compound & symmetry & system & lab value & method & remark & result \\
\hline
C10H12N2O8S2 & P-1 & +2% biaxial strain in the (001) plane, other dimensions held & - & LDA & - & calculated energy band gap 3.01 eV \\
zinc-blende GaSb & - & (001) biaxial strain, ε∥ = -2.4%, ε⊥ = 0 & - & r2SCAN & - & frequency of the lowest Γ-point optical mode (negative values denote imaginary frequencies) 237.9 cm-1 \\
V2CoMg & F-43m & - & - & BEEF-vdW & without LO-TO splitting & maximum zone-center phonon frequency (no LO-TO splitting) 352 cm-1 \\
Co2Pd2Ni3 & C2/m & - & - & PET-OMat-S (machine-learned potential) & - & formation energy 0.04 eV per atom \\
clinopyroxene MnGeO3 & - & FM spin arrangement & MnGeO3 (C2/c): a = 9.914, b = 9.273, c = 5.274 Å (298 K, neutron powder diffraction, on the paper's own axes); MnGeO3 (orthopyroxene, Pbca): density = 4.777 g/cm³ (calculated from lattice constants, X-ray diffraction) & r2SCAN & - & unit cell dimension a 9.925 Å; unit-cell parameter b 9.255 Å; unit cell dimension c 5.282 Å; density 4.908 g/cm³; mean nearest-neighbor separation 1.821 Å; ∠(a, c) of the conventional cell 101.7 deg \\
Sn6Se5Te & No. 164 & - & - & PET-OMAD-S (machine-learned potential) & - & bulk elastic modulus 51 GPa \\
B-Ta2O5 & - & - & - & LDA & - & hole eff. mass (directional harmonic avg.) 3.772 m₀ \\
Zr4Au & C2/m & - & - & PET-OMAD-S (machine-learned potential) & - & formation energy -0.23 eV per atom \\